Computed values

monoclinic ordered Ge0.5Si2.5N4 (Pm, #6), neutral N vacancy (site 5 of 8), 28-atom cell, from the pure elements | DFT (LDA) (remark: doubtful: it includes the strain energy of another functional's geometry) | defect formation enthalpy ΔHf 5.2 eV
tetragonal LuOs2Si2 (I4/mmm, #139) | DFT-PBEsol | a 4.101 angstrom | c-axis length 9.561 angstrom | density 12.63 g/cm3 | average distance from each atom to its closest neighbor 2.526 angstrom | shortest interatomic distance 2.374 angstrom [lab value: a = 4.12, c = 9.573 Å]
alpha-GeSe, two-dimensional crystal, 3 layers | rev-vdW-DF2 | conduction band minimum below the vacuum level 3.8 eV [lab value: GeSe (Pnma): electron affinity 4.27 eV (ionisation energy less the band gap)]
In2GaSb3 (I-4m2), Cd substituting for Ga, 1 in 5 | DFT-HSE06 | calculated E_LUMO − E_HOMO 0.000 eV | maximum local spin moment 0.125 Bohr magnetons
(0001) hexagonal Na3P surface, 8.8 Å film | PBE+D3(BJ) | conduction band minimum below the vacuum level 2.2 eV
sinoite (Si2N2O), neutral N vacancy, 40-atom cell, from the pure elements | DFT-PBE | defect formation enthalpy ΔHf 5.3 eV
(0001) corundum-type Ga2O3 surface, 6.8 Å film | DFT-PBE | surface energy per unit area 0.8 J/m²
orthorhombic Ti2TaPd3Si3 (Amm2, #38) | DFT-PBEsol | heat of formation -0.8 eV/atom
wurtzite BeTe (P63mc), (11-20) surface, 16.0 Å film | DFT-r2SCAN | ionization energy 5.5 eV
monoclinic ordered Si0.5Ge2.5N4 (Pm, #6), Ge-site Bi (site 5 of 5), 1 in 10 | DFT-PBEsol (remark: doubtful) | cell spin magnetic moment 0.157 Bohr magnetons | maximum local spin moment 0.026 Bohr magnetons
(11-20) trigonal Ge5Si surface (P3m1, #156), 8.1 Å film, hydrogen-capped | DFT-HSE06 | calculated band gap 1.7 eV
trigonal ordered WS1.5Se0.5 (P3m1, #156) | DFT-HSE06 | calculated largest energy gap near the Fermi level 1.421 eV | calculated E_LUMO − E_HOMO 1.421 eV
ZrTi2N3 (I4/mmm), neutral N vacancy (next to 2 Ti and 4 Zr), 30-atom cell | DFT-r2SCAN | density of states within about 0.4 eV of the Fermi energy 0.407 states/eV per atom
rhombohedral Sb2SSeTe (R3m, #160), neutral Se on the Sb site (6-fold site), 35-atom cell | PBE+D3(BJ) | average outward movement of the atoms coordinating the defect site -0.077 angstrom | maximum displacement of a host atom from its unrelaxed position 0.129 angstrom
SnSiO4 (Immm) | DFT-HSE06 | calculated band gap 3.8 eV
Y2GaAlN4 (Cm), (010) surface, 7.0 Å film | DFT-PBEsol | surface energy per unit area 0.9 J/m²
(010) monoclinic ordered Sc0.5In0.25Ga0.25N surface (P2_1/m, #11), 4.7 Å film | DFT-r2SCAN | conduction band minimum below the vacuum level 4.0 eV
tetragonal ordered LuSi2Ta0.5Nb0.5O8 (P-4m2, #115) | DFT-PBE | calculated largest energy gap near the Fermi level 2.719 eV | calculated E_LUMO − E_HOMO 2.719 eV
HfSnO4, film with its surfaces parallel to the (010) planes, about 7 Å thick ({100} on the underlying tetragonal axes), with S for the outermost O | HSE06@PBE | calculated direct band gap 2.395 eV
(100) orthorhombic PdNiGe2 surface (Pmn2_1, #31), 7.1 Å film | DFT-PBEsol | density of states within about 0.4 eV of the Fermi energy 0.495 states/eV per atom
trigonal Mg2CdZn3O6 (P3m1, #156), O-site N (site 5 of 6), 1 in 18 | DFT-PBE | substitutional energy 4.4 eV
NaBiSeTe (R3m), (11-20) surface, 8.7 Å film | PW91 (remark: doubtful: it includes the strain energy of another functional's geometry) | surface energy per unit area 0.3 J/m²
monoclinic In5NAs4 (Cm, #8), neutral native In interstitial, 30-atom cell | DFT (LDA) | density of states within about 0.4 eV of the Fermi energy 0.121 states/eV per atom
(0001) hexagonal In surface (P6_3/mmc, #194), 19.4 Å film | revPBE | WF 3.7 eV [lab value: In (I4/mmm): work function 4 eV]
monoclinic Ge2BiSbTe5 (Cm, #8) | DFT-PBE (remark: without LO-TO splitting) | maximum zone-center phonon frequency (no LO-TO splitting) 161 cm^-1
NbTi (Cmmm), (100) surface, 8.1 Å film | DFT (LDA) | WF 3.2 eV
(110) cubic PaSO surface (F-43m, #216), 10.5 Å film | DFT-r2SCAN | density of states within about 0.2 eV of the Fermi energy 1.685 states/eV per atom
monoclinic ordered Si0.25Ge0.75O2 (C2, #5) | revPBE | mh* (harmonic average over directions) 2.721 m_e
(110) monoclinic Ru2Cu3Al5 surface (C2/m, #12), 7.9 Å film | BLYP | density of states within about 0.2 eV of the Fermi energy 0.373 states/eV per atom
hexagonal ordered Ta0.5Nb0.5C (P-6m2, #187), Nb-site Hf, 1 in 8 | DFT-r2SCAN | a 3.705 angstrom | c-axis length 4.439 angstrom | average bond length at the dopant site (5 nearest neighbors) 2.207 angstrom | volume change per atom 0.634 %
cubic KCd13 (Fm-3c, #226) | DFT-PBEsol (remark: doubtful: the k-mesh, or the interpolation on it, may be too coarse) | density of states within about 0.4 eV of the Fermi energy 0.229 states/eV per atom
trigonal HfNbN2 (P-3m1, #164) | SCAN | density of states within about 0.4 eV of the Fermi energy 0.241 states/eV per atom